Computed values

* hexagonal GeO₂: GGA-PBEsol V/N 13.6 Å3/atom; vs experimental value: volume = 13.54 Å³/atom (298 K, diffraction)
* ZrSi₂N₄ [P2₁/m, monoclinic]: GGA-PBE V/N 12.6 Å3/atom
* tin germanide (SnGe) [F4̄3m, cubic]: r²SCAN V/N 28.8 Å3/atom
* indium aluminum gallium nitride (InAlGa₄N₆) [Cm, monoclinic]: PET-MAD-S 1.6 (machine-learned potential) V/N 11.9 Å3/atom